orthorhombic SrSbBr (space group #43); PET-MAD-S 1.6 (machine-learned potential) (remark: without LO-TO splitting); highest phonon wavenumber at q = 0 (without LO–TO splitting) 126 cm-1
monoclinic TiSn<sub>2</sub>PtSe<sub>8</sub> (space group #12), on the lattice of ZrSn2PtSe8; hybrid DFT (HSE06); calculated direct band gap 0.733 eV
gamma-vanadium dihydride (space group #225); DFT (LDA); DOS near E<sub>F</sub> (about ±0.2 eV) 0.438 states/eV per atom; Fermi velocity averaged over the Fermi surface 3.640 10⁵ m/s; polycrystalline shear modulus in the Voigt-Reuss-Hill approximation 99.85 GPa; VRH-averaged elastic modulus E 256.9 GPa; C11 324.6 GPa; C12 138.7 GPa
NbWS<sub>4</sub>, two-dimensional structure; DFT (r2SCAN); DOS near E<sub>F</sub> (about ±0.2 eV) 0.410 states/eV per atom
tetragonal Hf<sub>2</sub>ZrSiO<sub>8</sub> (space group #115), at 1.5 GPa; DFT-PBE; a-axis length 3.491 Å; cell parameter along the c axis 10.66 Å; crystal density 7.721 g/cc; average distance from each atom to its closest neighbor 1.988 Å; ⟨d<sub>NN</sub>⟩ (Si site, 4-fold coordination) 1.916 Å
orthorhombic Cr<sub>2</sub>OSCl<sub>2</sub> (space group #25); HSEsol; highest spin moment of any atom 3.092 Bohr magnetons
HfTiC2 (space group C2/m), +3.6% biaxial strain in the (100) plane; DFT (r2SCAN); maximum first-shell bond length around carbon 2.366 Å; strain along the (100) plane normal -1.869 %
Al2AsSb (space group P4/mmm), on the lattice of Al2PSb; DFT-PBEsol; DOS near E<sub>F</sub> (about ±0.2 eV) 0.486 states/eV per atom; Fermi velocity averaged over the Fermi surface 6.518 10⁵ m/s
L11 NiCu; DFT-PBEsol; a-axis length 2.472 Å; cell parameter along the c axis 12.19 Å; crystal density 9.438 g/cc; average distance from each atom to its closest neighbor 2.472 Å
InAgO (space group Cmme); DFT-PBE (remark: doubtful: it includes the strain energy of another functional's geometry); formation energy -0.26 eV atom⁻¹
tetragonal In<sub>3</sub>Te<sub>2</sub>S (space group #139); DFT (r2SCAN); formation energy -0.41 eV atom⁻¹
cubic Na<sub>3</sub>SbO<sub>3</sub> (space group #217), at 9 GPa; DFT-PBEsol; calculated direct band gap 3.091 eV
hexagonal Nb<sub>3</sub>NiSe<sub>6</sub> (space group #182); DFT-PBE (remark: not the ground state); magnetization M 0.14 μB/atom
monoclinic ordered Ge<sub>0.2</sub>Si<sub>0.8</sub>C (space group #8); DFT-PBE; crystal density 3.760 g/cc; average distance from each atom to its closest neighbor 1.901 Å; a-axis length 10.38 Å; b-axis lattice constant 3.128 Å; cell parameter along the c axis 7.663 Å; lattice parameter β (conventional cell) 119.5 degrees
zinc-blende boron phosphide (space group #216), -1% uniaxial strain along [111]; HSEsol; calculated band gap E<sub>g</sub> 1.82 eV [measured: unstrained BP (F-43m): band gap = 2.0 eV (300 K)]
trigonal Ga<sub>2</sub>AlBAs<sub>4</sub> (space group #156), -1.5% uniaxial strain along [1-100]; GFN1-xTB (tight binding); lowest zone-centre optic mode frequency (negative when imaginary) 30.37 cm-1
tetragonal ZrLiSiAs (space group #129); SevenNet-l3i5 (machine-learned potential); polycrystalline shear modulus in the Voigt-Reuss-Hill approximation 48.57 GPa; VRH-averaged elastic modulus E 123.2 GPa; C11 165.6 GPa; C12 72.07 GPa; C13 52.64 GPa; C33 125.2 GPa
rhombohedral RuMoN<sub>2</sub> (space group #166); PBE+SOC; calculated band gap E<sub>g</sub> 0.00 eV
rhombohedral Cs<sub>2</sub>Zn<sub>3</sub>ZrF<sub>12</sub> (space group #166); DFT (LDA); V/N 15.6 Å3/atom
ilmenite-type LiTaO3 (space group R-3); MACE-MPA-0 (machine-learned potential); lowest zone-centre optic mode frequency (negative when imaginary) 105.7 cm-1
BaCaTi2O6 (space group P4/mmm); DFT-PBEsol; average electron effective mass 0.55 m₀
Li2SnN2 (space group P-3m1), +1.5% uniaxial strain along [0001], other dimensions held; DFT-PBEsol; E<sub>strain</sub> 1.109 meV/atom
monoclinic MnFe<sub>2</sub>CoPt<sub>2</sub> (space group #10); DFT-PBE; ⟨d<sub>NN</sub>⟩ (Pt site, 13-fold coordination) 2.763 Å
tetragonal Cd<sub>6</sub>S<sub>5</sub>Se (space group #115); PET-OMAD-S+D3(BJ) (machine-learned potential); C44 22.38 GPa; Hill-averaged Poisson ratio 0.392; aggregate compressional wave velocity V<sub>P</sub> 4.016 km/s; isotropic aggregate V<sub>S</sub> 1.692 km/s; Debye temperature derived from elastic moduli 196.0 K